DFT results

In experiments on C2H5O2N (P21), the volume is 7.87 Å³/atom (diffraction). At the r²SCAN+rVV10 level, β-glycine (C₂H₅O₂N) shows a volume of 7.4 A^3/atom.

At the DFT (r2SCAN) level, CuPd₄Sb₂ (P4/mmm) shows a volume of 17.4 A^3/atom.

According to DFT (r2SCAN), ScGdGe (I4/mmm) has an electronic DOS at the Fermi energy of 0.44 per eV per atom.

At the DFT (r2SCAN) level, Al₃PtCa₃Si₂ (P6̄2m) shows a nearest-neighbour bond length d(Al–Si) of 2.71 Å, a nearest-neighbour bond length d(Pt–Al) of 2.71 Å and a nearest-neighbour bond length d(Ca–Pt) of 2.94 Å.

At the DFT (r2SCAN) level, ZrNi2Ir (P4/mmm) shows a ρλ figure of merit along the worst transport axis of 16.0 ×10⁻¹⁶ Ω m² and a spin polarization P of the electric current of -4 %.

At the DFT (r2SCAN) level, La2NiZrS5 (Cmc21) shows a bulk-to-shear modulus ratio of 2.06, a longitudinal wave velocity of 5.24 km/s, a shear wave velocity of 2.85 km/s, a mean sound velocity v_m of 3.18 km/s, a T_Debye of 344 K and a κ_min of 0.80 W m-1 K-1.

According to DFT (r2SCAN), ZnIr₂ZrLa (I4̄m2) has a ρλ figure of merit along the worst transport axis of 19.9 ×10⁻¹⁶ Ω m².

At the DFT (r2SCAN) level, PdMgTe (F4̄3m) shows an occupation n_4d per Pd atom of 9.5, a centre of gravity of the occupied Pd 4d states with respect to the Fermi energy of -3.87 eV, an occupation n_5s per Te atom of 1.8, a centre of gravity of the occupied Te 5s states with respect to the Fermi energy of -12.90 eV, an occupation n_5p per Te atom of 4.8 and a centre of gravity of the occupied Te 5p states with respect to the Fermi energy of -4.56 eV.

At the r²SCAN+rVV10 level, Np₂Cl₈F (P1̄) shows a μ_Np of 2.38 μB.

According to DFT (r2SCAN), FeRh4AgGa2 (P4/mmm) has an unscreened plasma energy of the conduction electrons of 4.53 eV, a lowest unscreened intraband plasma energy over electric-field directions of 4.35 eV, a lowest plasmon energy of 16.95 eV, a plasmonic FOM (−Re ε/Im ε) at 633 nm of 0.01, a solar absorptance α_s (opaque) of 42 % and a luminous transmittance T_lum for a 10 nm thin film of 18 %.

According to DFT (r2SCAN), BeO (P6₃/m) has an average net Bader charge per Be atom of 1.76 e and an average net Bader charge per O atom of -1.76 e.

According to DFT (r2SCAN), NiY₆Ge₂ (P6̄2m) has a magnetisation μ_0M of 0.15 T and a spin polarization of the density of states at the Fermi level of 84 %.

At the r²SCAN+U level, Mn3SbO8 (P63mc) shows an occupation n_2p per O atom of 4.9 and a centre of gravity of the occupied O 2p states with respect to the Fermi energy of -4.56 eV.

According to DFT (r2SCAN), Co₄YCaP₄ (P4/mmm) has a L* of 73, an a* coordinate in CIELAB color space of 0.00, a CIE b* of 5 and a chroma in the CIE L*a*b* colour space of 5.

According to DFT (r2SCAN), Ga₆MnLa₂ (Fm3̄m) has an E_f of -0.63 eV/atom.

At the DFT (r2SCAN) level, Ti₅Zr₅Ge₆ (Amm2) shows an average net Bader charge per Zr atom of 1.14 e, an average net Bader charge per Ti atom of 1.08 e and an average net Bader charge per Ge atom of -1.85 e.